Calculations on tetragonal Sr2TiNbO6 in P4/mmm, no. 123 ((001) in-plane biaxial strain of +3%, no out-of-plane cell relaxation) with DFT-PBEsol (remark: without LO-TO splitting) yield an ω_max(Γ) of 635 cm⁻¹.
Calculations on tetragonal Ga2AlPAs2 in I-4m2, no. 119 with DFT-PBEsol yield a conduction-band effective mass of 0.08 mₑ.
Calculations on orthorhombic ordered Ge0.5Si0.5O2 in C222_1, no. 20 with WC yield a theoretical band gap of 4.24 eV.
With DFT-PBEsol, we obtain for trigonal Ge3Si2C in P3m1, no. 156 ((11-20) in-plane biaxial strain of +2%, no out-of-plane cell relaxation) an average nearest-neighbour interatomic distance of 2.186 Å, a d_min(Si–first shell) of 1.908 Å and a longest center-to-vertex distance in the Si coordination polyhedron of 2.457 Å.
Calculations on tetragonal Ru4Pt2NiAl7 in P4mm, no. 99 (ε_[110] = +1.2%, uniaxial) with DFT-r2SCAN yield an electronic density of states near the Fermi level (within about 0.4 eV) of 0.419 states/eV per atom, a strain energy of 1.802 meV per atom and a uniaxial stress σ (positive in tension) of 3.619 GPa.
With DFT-r2SCAN, we obtain for L12 Fe3Pt in Pm-3m, no. 221 (external pressure of 3 GPa) an electronic density of states near the Fermi level (within about 0.2 eV) of 0.876 states/eV per atom, a ⟨v_F⟩ of 2.982 10⁵ m/s, a spin polarization P close to the Fermi level of -80.45 % and a largest local magnetic moment (spin contribution) of 3.183 Bohr magnetons. Experimentally, Fe3Pt (Cu3Au type, Pm-3m) at ambient pressure has an ordered moment of 2.7 μB (for Fe, 4.2 K, atomically ordered).
Calculations on Pt4SSe4Te3 in P3m1 (+1.5% biaxial strain in the (0001) plane, other dimensions held) with PBE+D3(BJ) (remark: doubtful: the average over energy may be far from the value at the Fermi level itself, and can even change the other way) yield an electronic density of states near the Fermi level (within about 0.4 eV) of 0.326 states/eV per atom.
Calculations on trigonal ordered MoS0.5Se1.5 in P3m1, no. 156 ((0001) in-plane biaxial strain of +1.5%, no out-of-plane cell relaxation) with GFN1-xTB (tight binding) (remark: doubtful: it relaxed to a cell whose proportions differ from the given one's by over 8%) yield a strain energy of 4.223 meV per atom and a mean biaxial stress (tension positive) of 2.281 GPa.
Calculations on Mg2SnSiAs4 in I-4 with DFT-PBEsol yield a lattice parameter a of 5.999 Å, a unit-cell parameter c of 11.30 Å, a density of 4.045 g/cm³, an average nearest-neighbour interatomic distance of 2.457 Å, a d_min(Mg–first shell) of 2.600 Å and a longest center-to-vertex distance in the Mg coordination polyhedron of 2.633 Å.
Calculations on Cr2VAs2I2 in C2/m with DFT-PBEsol yield a cell volume per atom of 22.4 Å^3/atom.
Calculations on α-GeSe in Pnma, no. 62 with rev-vdW-DF2 yield a density of 5.337 g/cm³, an average nearest-neighbour interatomic distance of 2.584 Å, a lattice parameter a of 11.07 Å, a b-axis lattice constant of 3.897 Å, a unit-cell parameter c of 4.372 Å and a shortest distance between germanium and a neighbouring atom of 2.584 Å. Measurements on it find a density of 5.529 g/cm³ (orthorhombic) and a = 4.44, b = 3.86, c = 10.81 Å (orthorhombic layered, on the paper's own axes).
Calculations on hexagonal Pd3Ir3GeSi2 in P-6, no. 174 with DFT-PBEsol yield a cell volume per atom of 14.3 Å^3/atom.
Calculations on sinoite (Si2N2O) (ε_[001] = +1%, uniaxial) with DFT-PBEsol yield a cell volume per atom of 12.1 Å^3/atom. Experiment gives unstrained Si2N2O (Cmc21) a volume of 11.81 Å³/atom (diffraction).
With DFT-PBEsol, we obtain for HfC in R3m (-1.2% biaxial strain in the (11-20) plane) a cell volume per atom of 15.3 Å^3/atom.
Calculations on SrIn2Ag in P4/mmm (-1.5% uniaxial strain along [100]) with DFT-PBEsol yield a theoretical band gap of 0.00 eV.
With PBE0, we obtain for tetragonal NaBiF2Br2 in P4mm, no. 99 (at the lattice parameters of NaBiF2Cl2) a theoretical band gap of 3.43 eV.
Calculations on tetragonal Ti2TaMoAl12 in P4/mmm, no. 123 with EAM (force field) (remark: doubtful: it relaxed to a cell whose proportions differ from the given one's by over 8%) yield a Hill-averaged shear modulus G_H of 19.90 GPa, an E_Hill of 54.18 GPa, a C11 of 81.86 GPa, a C12 of 65.56 GPa, a C13 of 55.75 GPa and a C33 of 73.62 GPa.
With mBJ, we obtain for monoclinic BaNCTeCl in P2_1/m, no. 11 ((100) in-plane biaxial strain of +2.4%, no out-of-plane cell relaxation) (remark: doubtful) a harmonic average of the effective mass of holes over crystal directions of 2.286 mₑ.
With DFT-HSE06, we obtain for hexagonal ZnS in P6_3/mmc, no. 194 a theoretical band gap of 1.48 eV. In the lab, ZnS (zinc-blende, F-43m) shows a band gap of 3.67 eV (298 K, direct, optical absorption).
Calculations on trigonal ScInAlN3 in P3m1, no. 156 with PET-OMAD-S (machine-learned potential) yield a ΔH_f of -1.01 eV per atom.
With DFT-r2SCAN, we obtain for 51R-SiC in R3m, no. 160 (ε_[0001] = +0.75%, uniaxial) an avg. transverse strain ε_T of -0.058 %.
Calculations on rock-salt SrS in Fm-3m, no. 225 (ε_[001] = +3%, uniaxial) with DFT-r2SCAN (remark: doubtful) yield a conduction-band effective mass of 0.43 mₑ.
Calculations on trigonal ordered CuIn0.5Al0.5O2 in P-3m1, no. 164 (ε_[0001] = -0.5%, uniaxial) with MACE-MPA-0 (machine-learned potential) yield a strain energy of 0.307 meV per atom and a uniaxial stress σ (positive in tension) of -1.607 GPa.
With PET-OMat-S (machine-learned potential), we obtain for orthorhombic Ta2VSi6 in C222, no. 21 a compression modulus of 180 GPa.